NaBiO2 in No. 15 by r²SCAN -> energy of formation -1.48 eV per atom
SiGe in No. 51, +1% (001) biaxial strain by GFN1-xTB (tight binding) -> lowest optical phonon at the zone centre (negative if imaginary) 85.04 cm⁻¹
thulium nickel borocarbide in No. 139 by PBE -> lattice constant a 3.534 Å, lattice constant c 10.38 Å, density 8.197 g/cm³, mean distance to the nearest neighbour 1.855 Å, shortest distance from Ni to its first shell of neighbours 2.087 Å, longest distance from Ni to its first shell of neighbours 2.087 Å [observed: a = 3.487, c = 10.586 Å (295 K, neutron diffraction)]
VNbC2 in No. 123 by PBEsol -> density of states within about 0.2 eV of the Fermi level 0.520 states/eV per atom, mean Fermi velocity 5.038 10⁵ m/s, shear modulus (Hill average) 217.6 GPa, Young's modulus (Hill average) 532.0 GPa, elastic constant C11 595.5 GPa, elastic constant C12 233.8 GPa
Pt2Si3C3Sn2 in No. 156, +1.2% (11-20) biaxial strain by optB88-vdW -> density of states within about 0.2 eV of the Fermi level 0.301 states/eV per atom
magnesium ferrite in No. 141 by PBE -> density 4.321 g/cm³, mean distance to the nearest neighbour 2.005 Å, lattice constant a 5.962 Å, lattice constant c 8.649 Å, mean distance from the Fe site to its 4 nearest neighbours 2.023 Å [observed: MgFe2O4 (spinel, Fd-3m): density 4.52 g/cm³ (X-ray density)]
MgCaCl2Br2 in No. 8 by LDA -> volume 25.1 Å³ per atom
Cd2SeSO8 in No. 6, +2% (001) biaxial strain by PBE -> longest distance from O to its first shell of neighbours 1.693 Å, strain normal to the (001) plane -1.826 %